DFT results

As measured, ZrGeTe4 (Cmc21) has an optical gap of 0.5 eV (roughly, an indirect gap, at room temperature, from a Tauc plot, on bulk flakes). When ZrGeTe4 (Cmc2_1, orthorhombic) is calculated with HSE06, the computed VBM–CBM gap is 0.79 eV.
We ran r2SCAN on the (11-20) surface of Ag3Au3In (P63/m) and found that its workfunction is 4.55 eV.
We ran r2SCAN+U on bartelkeite (PbFeGe3O7(OH)2·H2O) and found that its largest local moment is 3.45 μ_B, its net magnetization is 0.00 T and its magnetic energy difference ΔE = E_other − EFM (lowest-energy other order) is -2 meV per magnetic atom.
Experimentally, AlAs (F-43m) has an ionisation energy of 6 eV. Experimentally, AlAs (zincblende, F-43m) has an electron affinity of 3.5 eV (298 K). We ran band alignment in G0W0 (on r2SCAN's bands) on the (110) zincblende AlAs surface (F-43m, cubic) and found that its quasiparticle ionisation energy (IE) from G_0W_0 is 6.36 eV, its G0W0 electron affinity is 3.92 eV, its CBM energy above the H⁺/H₂ redox level at pH 7 (G₀W₀) is 0.11 eV, its G0W0 driving force for oxygen evolution at pH 7 is 1.11 eV and its limiting driving force for water splitting at pH 7 on the most stable surface (G0W0) is 0.11 eV.
When NbSr3NaO6 (R-3c, rhombohedral) is calculated with r2SCAN, the incompressibility is 101 GPa.
We ran r2SCAN on a neutral Y vacancy in Y4IrCu3 (Pmm2) (Y-rich) and found that its formation enthalpy is 2.76 eV.
We ran HSE06 on WY2O6 (P2_12_12_1, orthorhombic) and found that its computed VBM–CBM gap is 4.82 eV.
When Zn3Mo3N (Fd-3m, cubic) is calculated with r2SCAN, the incompressibility is 233 GPa.
We ran r2SCAN, against HSE06's band edges on Ge on Ga's site in GaAl7N8 (Cm) and found that its donor ionization energy is 0.65 eV and its depth ΔE of the deepest defect level from the closer of Ec and Ev is 0.65 eV.
When Ta10Si6N (Pmma) (no spin) is calculated with r2SCAN, the V/N is 15.1 Å³/atom.
In the lab, V2Cu3O8 (P-1) shows a density of 4.5 g/cm³ (mcbirneyite, calculated from X-ray cell). We ran HSE06 on V2Cu3O8 (P-1, triclinic) and found that its computed minimum direct band gap is 3.48 eV, its density is 4.20 g/cc and its formation energy with respect to competing phases is 6 meV atom⁻¹.
We ran r2SCAN on TiAl3-type Ga3Hf and found that its magnetic moment per atom is 0.00 μB per atom.
We ran the study of a defect in HSE06 (with r2SCAN's lattice and size correction) on Ni on Si's site in GeSiS4 (I-4) and found that its EC − ED (HSE06) is 3.30 eV, its HSE06 defect acceptor level above the VBM is 1.05 eV and its HSE06 depth of the defect's deepest level from the nearer band edge is 1.53 eV.
In experiments on BeNa2B2O5 (C2/c), the volume is 10.51 Å³/atom (293 K, diffraction). When BeNa2B2O5 (C2/c, monoclinic) is calculated with r2SCAN, the V/N is 10.3 Å³/atom.
When the (150) LaGeBi surface (Cmcm, orthorhombic) is calculated with r2SCAN, the surface formation energy is 0.76 J/m^2.
We ran a hybrid's calculation of manganese's light (HSE06 ΔSCF on r2SCAN+U's structure, scaled to measurement) on CdCN2 (R-3m) and found that its photon energy of Mn(II) emission is 1.676 eV.
When Cl_i in Al3Zr5N (P6_3/mcm, hexagonal) is calculated with r2SCAN, the change in total magnetic moment of the cell on adding one Cl atom is 0.00 μ_B.
When V8BaO21 (P-1, triclinic) is calculated with r2SCAN+U, the V/N is 13.3 Å³/atom.
When CaCo4O8 (C2/m) is calculated with r2SCAN+U, the V/N is 11.5 Å³/atom.
We ran r2SCAN+rVV10 on the (01-18) surface of Y2Hf2N3 (R-3m) and found that its surface formation energy is 1.45 J/m^2.
We ran PBEsol on CuAl35As36 (P-3m1) and found that its modulus of rigidity (G) is 36 GPa and its elastic modulus (E) is 95 GPa.
We ran r2SCAN+rVV10 on TaAgCs2Te4 (Fddd, orthorhombic) and found that its ΔEf is -0.80 eV atom⁻¹.
We ran r2SCAN on GaSbO2 (P6_3/mmc, hexagonal) and found that its density is 6.82 g/cc, its formation energy with respect to competing phases is 200 meV atom⁻¹, its cohesive energy is 4.16 eV atom⁻¹ and its DOS(EF) is 0.13 per eV per atom.
We ran r2SCAN on SnInFe14 (P4/mmm, tetragonal) and found that its minimum anti-site pair energy is -0.45 eV.
We ran G₀W₀@r2SCAN (with r2SCAN's spin-orbit coupling added) on GaCdAgTe3 (C222_1, orthorhombic) and found that its minimum vertical band gap from one-shot GW with spin-orbit coupling is 1.06 eV and its computed energy difference between the lowest direct and fundamental quasiparticle gaps (G₀W₀ including spin–orbit coupling) is 0.00 eV.
As measured, AlSb (F-43m) has a density of 4218 kg/m³ (298 K) and a cohesive energy of 652 kJ/mol (heats of formation). When zincblende AlSb is calculated with r2SCAN, the density is 4.19 g/cc, the formation energy with respect to competing phases is -270 meV atom⁻¹ and the cohesive energy is 3.34 eV atom⁻¹.
We ran the study of adsorption in HSE06 (starting from r2SCAN's structures) on the (11-20) GaInZnO4 surface (R3m, rhombohedral) and found that its ΔE_ads(CO) at the HSE06 level is -1.02 eV.
In the lab, CaMoO4 (I41/a) shows a Young's modulus of 103 GPa. In the lab, CaMoO4 (tetragonal, I41/a) shows a shear modulus of 40 GPa (single crystal, 298 K, Hill average of single-crystal constants, adiabatic, ultrasonic pulse). We ran r2SCAN on CaMoO4 (I41/amd) and found that its modulus of rigidity (G) is 29 GPa and its elastic modulus (E) is 79 GPa.
We ran r2SCAN+rVV10 on the (0001) surface of Sr7Nb6O21 (R-3) and found that its workfunction is 2.40 eV.
When Sr4CaMg4Co3P8O32 (P1, triclinic) is calculated with r2SCAN+U, the computed VBM–CBM gap is 3.56 eV.
We ran r2SCAN on the (210) CoFeB2 surface (P2_1/m, monoclinic) (slab: large) and found that its ΔE_F* (r2SCAN) is -0.823 eV.
We ran r2SCAN on Ni5Si (Cmmm) and found that its V/N is 10.4 Å³/atom.